Simulation summary

LaMgPd [P-62m] / PBEsol / mean atomic volume: 23 Å³ per atom
Ta3AlC2 MAX phase / LDA / mean atomic volume: 13 Å³ per atom; vs measured: volume 13.18 Å³/atom (293 K, diffraction)
Co14Au [P42/mnm] / r²SCAN / mean atomic volume: 12 Å³ per atom
SrGa2As2 [P63/mmc] / r²SCAN / mean atomic volume: 24 Å³ per atom
Ti16BN15 [Im-3m], treated as non-magnetic / r²SCAN / mean atomic volume: 10 Å³ per atom
La2Cu3 [Cmcm] / r²SCAN / mean atomic volume: 22 Å³ per atom
Zn2SiO4 [I-42d] / r2SCANh / mean atomic volume: 11 Å³ per atom; vs measured: Zn2SiO4 (R-3): volume 12.46 Å³/atom (diffraction)
LuSc15In16S48 [P1] / HSE06+D3 / mean atomic volume: 22 Å³ per atom
Sc5AsTe5 [C2/m] / r²SCAN / mean atomic volume: 26 Å³ per atom
Th2Al3Si [Pmm2] / r²SCAN / mean atomic volume: 23 Å³ per atom
LaCuZn [P-62m] / r²SCAN / mean atomic volume: 21 Å³ per atom
Y2RuO6 [P21/c] / r2SCAN+rVV10 / mean atomic volume: 13 Å³ per atom
Li2ZnGe3 [P3m1] / r²SCAN / mean atomic volume: 17 Å³ per atom
BiPd2SbS2 [P21] / r2SCAN+rVV10 / mean atomic volume: 20 Å³ per atom
Bi7O5F11 [C2] / r²SCAN / mean atomic volume: 15 Å³ per atom; vs measured: volume 14.85 Å³/atom (293 K, diffraction)
Fe10AlB3 [Fm-3m] / r²SCAN / mean atomic volume: 11 Å³ per atom